First-principles data

B3LYP run on Li2ZnGe (lithium zinc germanide) (space group F-43m), r2SCAN-optimized structure finished: calculated band gap = 0.89 eV
G0W0 from r²SCAN+U run on nickel phosphorus trisulfide (NiPS3) (space group C2/m), structure relaxed with r2SCAN+rVV10 finished: calculated band gap = 3.37 eV [measured: optical gap = 1.8 eV (roughly, the onset of absorption above weak d–d peaks, between 10 and 400 K, by spectroscopic ellipsometry, on a single crystal)]
r²SCAN0 run on Ga2SnGeS6 (space group Fdd2), structure relaxed with r2SCAN+rVV10 finished: calculated band gap = 3.09 eV
DD-r²SCANH with spin-orbit coupling run on InSb2Se4Br (space group C2/m), structure relaxed with r2SCAN+rVV10 finished: calculated band gap = 1.59 eV [measured: band gap = 1.35 eV (UV-vis diffuse reflectance)]